Simulation summary

With BLYP, we obtain for trizinc diarsenide in P4_2/nmc a mean atomic volume of 23.1 Å³/atom. Experimentally, it has a volume of 20.33 Å³/atom (diffraction).
Calculations on Cs2TeI6 in Fm-3m with revTPSS yield a mean atomic volume of 46.9 Å³/atom.